First-principles data

Within PBEsol, calcium gallate (P2_1/m) (remark: without LO-TO splitting) is found to have a highest zone-center phonon frequency of 648 cm⁻¹.
Sr4BaS5 (I4/mmm) was studied in SevenNet-l3i5+D3(BJ) (machine-learned potential), where its shear modulus (Hill average) equals 25.79 GPa, its Young's modulus (Hill average) equals 65.80 GPa, its elastic constant C11 equals 80.81 GPa, its elastic constant C12 equals 44.82 GPa, its elastic constant C13 equals 20.50 GPa and its elastic constant C33 equals 107.0 GPa.
Within r2SCAN, ZnCdAs2O7 (Cc) is found to have a density of 5.169 g/cm³, a lattice constant a of 6.900 Å, a lattice constant b of 8.792 Å, a lattice constant c of 9.595 Å, a β of the conventional cell of 104.0 ° and a mean distance from Zn to its 5 nearest neighbours of 2.067 Å.
Within PET-OMat-S (machine-learned potential), CaAuLiGe2 (I-4m2) is found to have an elastic constant C44 of 39.30 GPa, a Poisson's ratio (Hill average) of 0.279, a longitudinal speed of sound in a polycrystal of 3.985 km/s, a transverse speed of sound in a polycrystal of 2.206 km/s and an elastic Debye temperature of 270.1 K.
Within DSH, argyrodite Li6PO5Br is found to have a calculated smallest direct gap of 9.163 eV.
Within HSE06, BeZnTe2 (Pmc2_1) is found to have a calculated band gap of 2.48 eV.
Within HSE06, BaCa2P2 (P-3m1) is found to have a calculated band gap of 2.18 eV.
Within PBEsol, CaLaNO (R3m) is found to have a bulk modulus of 112 GPa.
Within PET-MAD-S 1.6 (machine-learned potential), antiperovskite Sc3InN (Pm-3m) (-1% uniaxial strain along [111]) (remark: without LO-TO splitting) is found to have a highest zone-center phonon frequency of 456 cm⁻¹.
BaSrCuAs2 (Cmc2_1) was studied in HSE06 (remark: doubtful: this method may have relaxed the cell to another structure than the given one), where its lowest optical phonon at the zone centre (negative if imaginary) equals 40.61 cm⁻¹.
Within LDA, Ca3ZnO4 (Cmmm) (-0.8% uniaxial strain along [001]) is found to have a volume of 12.1 Å³ per atom.
In the lab, unstrained SnSb2Te4 (R-3m) shows a volume of 31.94 Å³/atom (diffraction). SnSb2Te4 (R-3m) ((0001) plane strained biaxially by +2.4%) was studied in LDA, where its volume equals 31.5 Å³ per atom.
NbWMo2Se8 (Pmm2) was studied in GFN1-xTB (tight binding), where its bulk modulus equals 50 GPa.
Within PBEsol+U, ZnCN2 (R-3m) is found to have a calculated smallest direct gap of 3.689 eV.
Li2ScO6I (R-3) (at 8 GPa) was studied in PBEsol, where its volume equals 10.0 Å³ per atom.
AuCNS (Pnnm) was studied in HSE06 (remark: doubtful), where its hole mass (harmonic mean over directions) equals 0.641 m_e.
ordered Mg0.25Cd0.25Zn0.5O (Cmmm) (+0.75% [010]/[001] shear strain) was studied in r2SCAN, where its calculated band gap equals 1.52 eV.
Within r2SCAN+rVV10, Lu2WO6 (I-42m) is found to have a calculated smallest direct gap of 4.519 eV.
Within optB86b-vdW, ordered Ge0.9Si0.1 (I-4) is found to have a calculated band gap of 0.00 eV.
Na2PdClBr3 (Amm2) was studied in r2SCAN, where its density equals 3.748 g/cm³, its mean distance to the nearest neighbour equals 2.555 Å, its lattice constant a equals 3.846 Å, its lattice constant b equals 9.310 Å, its lattice constant c equals 10.58 Å and its mean distance from the Na site to its 8 nearest neighbours equals 3.153 Å.
Within PBEsol, Bi2O2S (Pnnm) is found to have a formation energy of -1.03 eV per atom.
Within MACE-MPA-0 (machine-learned potential), ZrTiNSe (P-6m2) is found to have a volume of 14.7 Å³ per atom.
CuAg (P-6m2) was studied in LDA (remark: without LO-TO splitting), where its highest zone-center phonon frequency equals 228 cm⁻¹.
Within PBEsol, AuSnSb2 (Cmmm) (P = 1 GPa) is found to have a longest distance from Au to its first shell of neighbours of 2.930 Å and a change in volume of -1.352 %.